DFT results

trigonal Hf2CCl2 (P-3m1) | r2SCAN | K_0 42 GPa
orthorhombic Ga2Sc2Sr3BaO10 (Ama2) | r2SCAN | K_0 103 GPa
rhombohedral SnBi2Te4 (R-3m) | r²SCAN+rVV10 | K_0 34 GPa; vs lab value: bulk modulus = 35 GPa (synchrotron powder XRD in a diamond anvil cell)
Cs2CdGeTe4 (Fddd) | r²SCAN+rVV10 | K_0 13 GPa
orthorhombic WTiB2 (Amm2) | r2SCAN | K_0 294 GPa
triclinic Ga4HgAs4Te (P1) | r²SCAN+rVV10 | K_0 65 GPa
Cs4ZnBeSn2Te8 (P42/nnm) | r²SCAN+rVV10 | K_0 20 GPa
YOF (P4/n) | r2SCAN | K_0 116 GPa
triclinic Al6Be5O14 (P1) | r2SCAN | K_0 154 GPa
shandite SnInCo3S2 | r2SCAN | K_0 113 GPa
SnMo2O6 (P21/c) | r²SCAN+U | K_0 229 GPa
monoclinic ZrHf3O (Cm) | r2SCAN | K_0 139 GPa
monoclinic TiLa2O5 (P21/c) | PBEsol | K_0 110 GPa
MgTi2N3 (C2/m) | r2SCAN | K_0 247 GPa
tetragonal VO2 (vanadium(IV) oxide) (P4/nmm) | r²SCAN+D4 | K_0 111 GPa; vs lab value: VO2 (monoclinic M1, P21/c): bulk modulus = 194 GPa (single crystal, 300 K, single-crystal XRD equation of state)
CaZnF4 (I41/a) | r2SCAN | K_0 78 GPa
rhombohedral Si2B3O6N (R32) | r2SCAN | K_0 83 GPa
MgAl2Se4 (I-4) | r²SCAN+rVV10 | K_0 40 GPa
orthorhombic Cd2PI (Pna21) | r²SCAN+rVV10 | K_0 35 GPa
monoclinic CdPt4PdRa4 (C2/m) | PBEsol | K_0 65 GPa
rhombohedral Mg12Sc2N3 (R-3m) | PBEsol | K_0 56 GPa
Li3Mo2N4 (R-3m) | r2SCAN | K_0 147 GPa
MoO3 (I23) | r2SCAN | K_0 41 GPa
monoclinic V3O2F13 (C2) | r²SCAN+U+rVV10 | K_0 10 GPa
cubic Ir3ScH (Pm-3m) | r2SCAN | K_0 261 GPa
hexagonal InNiSc (P-62m) | LDA | K_0 119 GPa
TiAu3 (I4/mmm) | PBEsol | K_0 176 GPa
cubic Ir6RuV (P4332) | r2SCAN | K_0 354 GPa
CuTe (P-3m1) | r²SCAN+D4 | K_0 32 GPa
monoclinic Lu2Ca2NaAsSe2S2 (C2/m) | r²SCAN+rVV10 | K_0 62 GPa
monoclinic Bi3LuO6 (P21/c) | r2SCAN | K_0 118 GPa
rhombohedral V3CrLi4O8 (R-3m) | r²SCAN+U | K_0 132 GPa